Within GAM, VCoGe2 [P4/nmm] is found to have a N(E) within ~0.4 eV of E_F of 0.867 states/eV per atom. Within r2SCAN, B2 NiMn [Pm-3m] is found to have a N(E) within ~0.4 eV of E_F of 0.488 states/eV per atom, a DOS spin polarization near E_F of -37.01 % and a largest atomic spin magnetic moment of 3.861 μB. Within r2SCAN, CrRu5 [P4/mmm] is found to have a N(E) within ~0.4 eV of E_F of 1.140 states/eV per atom. Within AM05, Co2NiCuIn4 [Pmm2] is found to have a N(E) within ~0.4 eV of E_F of 0.630 states/eV per atom, a DOS spin polarization near E_F of -9.19 % and a largest atomic spin magnetic moment of 0.361 μB. Within r2SCAN+D3(BJ)-ATM, Pt3Cu2 [R-3m] is found to have a N(E) within ~0.4 eV of E_F of 0.758 states/eV per atom. Gd2Ir3Rh3C2 [R-3m] ((1,1) superlattice) was studied in PET-OMat-S (machine-learned potential), where its G_Hill equals 80.77 GPa, its polycrystalline Young's modulus (Hill) equals 214.7 GPa, its ν_VRH equals 0.329, its speed of sound (longitudinal, polycrystalline) equals 4.811 km s⁻¹, its transverse wave speed c_T in a polycrystalline solid equals 2.429 km s⁻¹ and its elastic Debye temperature θ_D equals 329.9 K. Within TPSS, Th2CuAgP2O2 [P-4m2] is found to have a spectral reflectance at 589 nm of 45.39 %, a refractive index at a wavelength of 589 nm of 4.455, an extinction coefficient at 589 nm of 1.696, a refractive index at a wavelength of 193 nm of 2.185 and an extinction coefficient at 193 nm of 1.775. Within HSE06, Mg2YAg [F-43m] is found to have a heat of formation of -0.20 eV atom⁻¹. La4GePTe2 [Cmmm] was studied in PET-MAD-S 1.6 (machine-learned potential), where its G_Hill equals 27.79 GPa, its polycrystalline Young's modulus (Hill) equals 70.87 GPa, its ν_VRH equals 0.275, its speed of sound (longitudinal, polycrystalline) equals 3.881 km s⁻¹, its transverse wave speed c_T in a polycrystalline solid equals 2.163 km s⁻¹ and its elastic Debye temperature θ_D equals 226.0 K. Within HSE06, CsRbHfF4Br2 [P2/m] ((2,2) superlattice) (remark: doubtful: it relaxed to a cell whose proportions differ from the given one's by over 8%) is found to have an average volume per atom of 28.6 Å3/atom. Within MS-B86bl, HfBi2 [P4/nmm] is found to have a heat of formation of -0.08 eV atom⁻¹. Within PET-OMat-S+D3(BJ) (machine-learned potential), zincite (zinc(II) oxide) is found to have an elastic stiffness coefficient c44 of 40.66 GPa, a ν_VRH of 0.355, a speed of sound (longitudinal, polycrystalline) of 5.896 km s⁻¹, a transverse wave speed c_T in a polycrystalline solid of 2.793 km s⁻¹ and an elastic Debye temperature θ_D of 407.1 K. Experimentally, ZnO (P63mc) has a C44 of 42.47 GPa (single crystal, 300 K), a Poisson's ratio of 0.353 (wurtzite, single crystal, average computed from measured stiffnesses), a longitudinal speed of sound of 6400 m/s (hexagonal, point group 6mm, single crystal, extensional mode), a transverse speed of sound of 2.945 km/s (wurtzite) and a Debye temperature of 440 K (calorimetric, adiabatic calorimetry below 20 K). BaRh3Pb2 [P6/mmm] was studied in LDA (VWN), where its N(E) within ~0.4 eV of E_F equals 0.506 states/eV per atom. Within HSE06, LiPdCu6 [P4/nmm] ((2,2) superlattice) is found to have an average volume per atom of 12.5 Å3/atom. Within LDA, β-divanadium nitride [P-31m] is found to have a N(E) within ~0.4 eV of E_F of 0.588 states/eV per atom. Within AM05, MgAuB4 [P6/mmm] ((2,2) superlattice) is found to have a N(E) within ~0.4 eV of E_F of 0.285 states/eV per atom.